Simulation summary

crystal  space group  case  theory  cell volume per atom [Å³ per atom]  lab value
α-barium pentafluoroaluminate  -  -  hybrid DFT (HSE06)  14  volume = 13.55 Å³/atom (diffraction)
Tl₂YAuTe₃  P-1, No. 2  -  r²SCAN+rVV10  31  -
KPrI₆  P2/m, No. 10  -  r²SCAN+rVV10  45  -
CeMgOs₂B₈  Amm2, No. 38  -  DFT (r2SCAN)  10  -
Ba₃MgTaNbO₉  P3m1, No. 156  -  DFT (r2SCAN)  14  -
RbMgP  P4/nmm, No. 129  -  r²SCAN+rVV10  26  -
CrTi2O6  P42/mnm  -  r²SCAN+U+rVV10  10  -
Fe₆ZnInH₂  Fm-3m, No. 225  -  DFT (r2SCAN)  11  -
NaSr₂ScSe₄  Cmmm, No. 65  -  DFT (r2SCAN)  28  -
Rb₂GeBr₆  Fm-3m, No. 225  -  r²SCAN+rVV10  31  -
Cu₂Al₃SbTe₄  I-4m2, No. 119  -  DFT (r2SCAN)  28  -
LaCu₄Zn  P-6m2, No. 187  -  DFT (r2SCAN)  16  -
CuFeI₄  I-4, No. 82  -  r²SCAN+rVV10  35  -
RbGd₂F₇  C2/m, No. 12  -  DFT (PBE)  19  -
La2Ni4Ge3P  P4mm  -  DFT (r2SCAN)  17  -
Ta₅Ni₂C₃  I4/mmm, No. 139  -  DFT (r2SCAN)  12  -
RhIrO₄  P-42₁m, No. 113  -  DFT (PBEsol)  10  -
Hf₄Re₅Be₃  P6₃/mmc, No. 194  -  DFT (r2SCAN)  16  -
BaNi₂Sn₂  Cmcm, No. 63  -  DFT (r2SCAN)  23  -
Cs₂CeI₄Br₂  I4/mmm, No. 139  -  r²SCAN+rVV10  43  -
WMoC  P213  -  DFT (PBE)  12  -
B2 LaHg  -  no spin  DFT (r2SCAN)  30  LaHg (Pm-3m): volume = 28.25 Å³/atom (diffraction)
Au3Sb  Pm-3m  -  DFT (r2SCAN)  19  -
Li₂CO₃ (lithium carbonate)  C2, No. 5  -  DFT (r2SCAN)  10  Li2CO3 (C2/c): volume = 9.88 Å³/atom (diffraction)